{"formula": "CoB", "sg": "No. 62", "xc": "DFT-PBE", "crystallographic density D_x [g/cm³]": 7.48, "energy above the lowest-energy combination of other phases [meV/atom]": -154, "cohesive energy E_c [eV/atom]": 6.03, "DOS at the Fermi level [per eV per atom]": 0.14, "expt.": "density = 7.25 g/cm³ (single crystal, 291 K, specific gravity)"}
{"formula": "BiHgO2Br", "sg": "No. 15", "xc": "r²SCAN+D4", "crystallographic density D_x [g/cm³]": 8.30, "energy above the lowest-energy combination of other phases [meV/atom]": 22}
{"formula": "Cr2NbWO8", "sg": "No. 8", "xc": "DFT-r2SCAN", "formation enthalpy [eV/atom]": -2.47}
{"formula": "rock-salt MgS", "sg": "No. 225", "xc": "DFT-PBE", "magnetization M [μB/atom]": 0.00}
{"formula": "KAs2Te", "sg": "No. 15", "xc": "r²SCAN+rVV10", "atomic volume [Å³ per atom]": 31.5}
{"formula": "Bi4Se3S3", "sg": "No. 11", "xc": "mBJ", "computed offset of the smallest direct gap above E_g from the modified Becke–Johnson (mBJ) potential [eV]": 0.00}
{"formula": "PbCuMn2O6", "sg": "No. 65", "xc": "r²SCAN+U", "magnetization M [μB/atom]": 0.50}
{"formula": "RbSb4F13", "sg": "No. 1", "xc": "the learned potential PET-MAD, at its own relaxed structure and not DFT's", "V_0 (MLIP-relaxed structure) [Å³ per atom]": 17.78, "ML-potential energy of formation for structures optimised with the same potential [eV/atom]": -2.537, "energy relative to competing phases from a machine-learning potential at its own optimized geometries [meV/atom]": 45, "expt.": "RbSb4F13 (I4/m): volume = 16.92 Å³/atom (diffraction)"}
{"formula": "Ag2S", "sg": "No. 141", "xc": "r²SCAN+D4", "crystallographic density D_x [g/cm³]": 6.82, "energy above the lowest-energy combination of other phases [meV/atom]": 24, "DOS at the Fermi level [per eV per atom]": 0.03, "expt.": "Ag2S (argentite/acanthite): density = 7.3 g/cm³"}
{"formula": "RhVO4", "sg": "No. 4", "xc": "DFT-r2SCAN", "crystallographic density D_x [g/cm³]": 5.96, "cohesive energy E_c [eV/atom]": 5.43}
{"formula": "CoNbO4", "sg": "C2/m", "xc": "DFT-PBE", "crystallographic density D_x [g/cm³]": 4.97, "energy above the lowest-energy combination of other phases [meV/atom]": 45, "cohesive energy E_c [eV/atom]": 6.03}
{"formula": "Ca5Mn2O7", "sg": "P-1", "xc": "r²SCAN+U", "formation enthalpy [eV/atom]": -2.90}